| crystal | space group | system | theory | calculated smallest direct gap [eV] | expt. |
|---|---|---|---|---|---|
| tetragonal lanthanum aluminium oxide | I4/mcm, no. 140 | - | r2SCAN meta-GGA | 4.165 | LaAlO3 (R-3c): band gap 5.6 eV (single crystal, optical measurement) |
| cubic KLaHfTiO$_6$ | F$\bar{4}$3m, no. 216 | at 2 GPa | HSE03 | 3.609 | - |
| tetragonal Pb$_3$Zr$_2$O$_7$ | I4/mmm, no. 139 | at 3 GPa | DFT (PBEsol) | 2.017 | - |
| trigonal InGa$_2$Al$_3$N$_6$ | P3m1, no. 156 | -3% uniaxial strain along [0001] | mBJ | 2.257 | - |